vdW-DF-cx gives filled skutterudite CeFe4P12 a lattice constant a of 7.737 Å. In experiments on it, a = 7.792 Å (filled skutterudite, X-ray diffraction).
OFR2 gives Ti2GeC MAX phase in P6_3/mmc a bulk modulus of 168 GPa. Measurements on it find a bulk modulus of 211 GPa (MAX phase).
PBE gives calcite-type FeBO3 in R-3c a lattice constant c of 14.647 Å. In the lab, it shows a = 4.626, c = 14.493 Å (rhombohedral calcite structure, single crystal).
B3LYP gives ErBiW2O9 in Pnma (remark: 4f levels left out) a calculated band gap of 4.6 eV.
vdW-DF-cx predicts that CuAl2-type Zr2Ni has an isotropic shear modulus of 23.7 GPa, an isotropic Young's modulus of 67.1 GPa, an isotropic Poisson's ratio of 0.414, an elastic constant C11 of 176 GPa, an elastic constant C12 of 132 GPa and an elastic constant C13 of 94.8 GPa. When Zr2Ni (I4/mcm) is measured, the C11 is 154.77 GPa (single crystal, 293 K), the C12 is 128.2 GPa (single crystal, 293 K) and the C13 is 85.7 GPa (single crystal, 293 K). When Zr2Ni (I4/mcm) is measured, the Young's modulus is 76.82 GPa (polycrystal, film, nanoindentation).
B3LYP predicts that CdCl2 in R-3m (remark: it relaxed far from the starting structure) has a formation energy of -1.3 eV per atom. Experiment gives CdCl2 (R-3m) a formation enthalpy of -389 kJ/mol (298 K).
vdW-DF-cx gives CuFeS2 in I-42d (remark: the same as without the splitting, since it is a metal in vdW-DF-cx) a highest phonon at Γ with LO-TO splitting of 379 cm⁻¹.
HSEsol predicts that spinel HgCr2S4 has a spin moment of Cr of 2.83 μB. In experiments on HgCr2S4 (Fd-3m), the ordered moment is 2.71 μB (for Cr, 4.2 K).